monoclinic HfZrO$_{4}$ (No. 14), (001) slab, thickness t = 10.7 Å
functional: revTPSS
electron affinity: 2.75 eV

monoclinic SnPtS$_{4}$ (No. 10)
functional: LDA (VWN)
directionally averaged hole effective mass (harmonic mean): 0.452 m_e

tetragonal SrMnSbF (No. 129)
functional: DFT (PBEsol)
unit cell dimension a: 4.210 Å
cell parameter along the c axis: 9.369 Å

trigonal Sc$_{2}$AlN$_{3}$ (No. 164), (10$\bar{1}$0) slab, thickness t = 8.1 Å
functional: DFT-LDA
calculated E$_{g}$ (direct): 0.797 eV

Sn2S3Se (R-3m)
functional: MACE-MPA-0+D3(BJ) (machine-learned potential)
formation energy from the elements: -0.52 eV/atom

rock-salt SnTe, (001) slab, thickness t = 12.8 Å
functional: DFT (PBE)
electron affinity: 3.61 eV
measured: SnTe (Fm-3m): electron affinity 4.2 eV (8e+20 carriers per cm³, from Al-Al2O3-SnTe junction, tunnelling)

hexagonal NbC (No. 194), (10$\bar{1}$0) slab, thickness t = 5.4 Å
functional: MACE-MPA-0 (machine-learned potential)
E$_{surf}$: 2.34 J m⁻²
measured: NbC (Fm-3m): mean surface energy 2.35 J/m²

trigonal YInAlN$_{3}$ (No. 156), neutral missing N atom (next to 3 Al and 3 Y), supercell size: 24 atoms, reference: pure elements
functional: r2SCAN meta-GGA
remark: doubtful: it includes the strain energy of another functional's geometry
defect formation enthalpy ΔH$_{f}$: 4.35 eV

TiSi, (100) film, about 7 Å thick, with Ta for the outermost Ti
functional: PW91
work function φ: 3.81 eV

rhombohedral TiCrI$_{6}$ (No. 146)
functional: PBE+D3(BJ)
V/N: 33.4 Å^3/atom

monoclinic Sn$_{5}$GeN$_{8}$ (No. 6)
functional: PET-OMAD-S (machine-learned potential)
V/N: 15.5 Å^3/atom

monoclinic VWO$_{4}$ (No. 7)
functional: WC
remark: doubtful: it includes the strain energy of another functional's geometry
formation energy from the elements: -2.08 eV/atom

triclinic Ba$_{2}$SeS$_{3}$ (No. 1)
functional: DFT (PBE)
formation energy from the elements: -1.43 eV/atom

rhombohedral CdZnSe$_{2}$ (No. 160), (11$\bar{2}$0) slab, thickness t = 8.3 Å
functional: HSE06@PBE
calculated E$_{g}$ (direct): 2.473 eV
measured: bulk CdZnSe2 (alloy, F-43m): band gap 2.1 eV (experimental value quoted from Adachi's 2009 compilation)

rhombohedral Zn$_{5}$Se$_{4}$Te (No. 160)
functional: DFT-LDA
unit cell dimension a: 4.007 Å
cell parameter along the c axis: 49.06 Å

Pb3SnO4 (Pm), sheet, 2 layers
functional: rev-vdW-DF2
remark: doubtful
electron affinity: 3.49 eV